Computed values

cinnabar-type cadmium(II) telluride [P3121, no. 152], ε_biax = +3% in the (10-10) plane by GGA-PBE => V/N 32.9 Å³/atom; vs experimental value: unstrained CdTe (F-43m): volume = 34.01 Å³/atom (diffraction)
Pd4S5F3 [Imm2, no. 44], 6 GPa by GGA-PBE => N(E) within ~0.4 eV of EF 0.629 states/eV per atom